Calculated properties

Compound; Space group; Method; Result; measured
K2Ac2PaTe6; C2/m; r2SCAN+rVV10; site-resolved magnetic moment (Pa) 1.06 μ_B; -
Mg2Mn3O8; P6_3mc; r2SCAN+U; site-resolved magnetic moment (Mn) 2.61 μ_B; -
CrSbF10; P2_1/c; r2SCAN+U+rVV10; site-resolved magnetic moment (Cr) 0.83 μ_B; -
TlMgFe2Cl8; P-1; r2SCAN+U+rVV10; site-resolved magnetic moment (Fe) 3.71 μ_B; -
TlCuMnCl6; C2; r2SCAN+U+rVV10; "site-resolved magnetic moment (Cu) 0.57 μ_B; site-resolved magnetic moment (Mn) 3.81 μ_B"; -
LiIn2VCl5; Cmc2_1; r2SCAN+U+rVV10; site-resolved magnetic moment (V) 2.51 μ_B; -
UPu2HfN4; P2/m; r²SCAN; site-resolved magnetic moment (U) -0.78 μ_B; -
Na3Pu3TeS8; R-3m; r²SCAN; "site-resolved magnetic moment (Pu) 4.74 μ_B; site-resolved magnetic moment (Te) 0.03 μ_B"; -
MnIr2Te6; C2/m; r²SCAN; "site-resolved magnetic moment (Mn) 3.70 μ_B; site-resolved magnetic moment (Ir) -0.05 μ_B"; -
VRh3Pt12; P4/mmm; r²SCAN; site-resolved magnetic moment (V) -1.50 μ_B; -
C18H18N4NiO6; P-1; r2SCAN+rVV10; site-resolved magnetic moment (Ni) 1.67 μ_B; -
Ag2CuCl6; P21/c; r2SCAN+U+rVV10; site-resolved magnetic moment (Cu) 0.59 μ_B; -
SrNbSi2O7; C2; r²SCAN; site-resolved magnetic moment (Nb) 0.47 μ_B; -
cubic Laves phase ZrFe2; -; r²SCAN; "site-resolved magnetic moment (Zr) -0.72 μ_B; site-resolved magnetic moment (Fe) 2.51 μ_B"; ordered moment = 0.32 μB (for Zr, opposite to the moments of iron, at 4.2 K, by polarised neutron diffraction, on a single crystal), ordered moment = 2.11 μB (for Fe, leaving out a diffuse negative magnetisation, at 4.2 K, by polarised neutron diffraction, on a single crystal)
CrMnAlC; P-3m1; r²SCAN; site-resolved magnetic moment (Al) -0.06 μ_B; -
Hf2FeIr; Fm-3m; r²SCAN; "site-resolved magnetic moment (Hf) -0.21 μ_B; site-resolved magnetic moment (Fe) 1.77 μ_B; site-resolved magnetic moment (Ir) 0.16 μ_B"; -
UB4O8; C2/c; r2SCAN+U; site-resolved magnetic moment (U) 1.74 μ_B; -
NpCm2N4; Pbam; r²SCAN; "site-resolved magnetic moment (Np) 1.21 μ_B; Cm local moment m_Cm 6.36 μ_B"; -
Fe4ZnGe; C2/m; r²SCAN; "site-resolved magnetic moment (Zn) -0.06 μ_B; site-resolved magnetic moment (Ge) -0.04 μ_B"; -
Ba2MnPuO6; Fm-3m; r2SCAN+U; "site-resolved magnetic moment (Mn) 3.85 μ_B; site-resolved magnetic moment (Pu) 2.63 μ_B; site-resolved magnetic moment (O) -0.08 μ_B"; -
Cu2(HF)2(HF2)F2; C2/c; r2SCAN+U; site-resolved magnetic moment (Cu) 0.42 μ_B; -
Ba2Ca2Sb2F; I4/mmm; r2SCAN+rVV10; site-resolved magnetic moment (Ba) 0.12 μ_B; -
LiSrPuBr6; P-31c; r2SCAN+U; site-resolved magnetic moment (Pu) 4.81 μ_B; -
MnNi9Al2; P4/mmm; r²SCAN; "site-resolved magnetic moment (Mn) 3.54 μ_B; site-resolved magnetic moment (Al) -0.04 μ_B"; -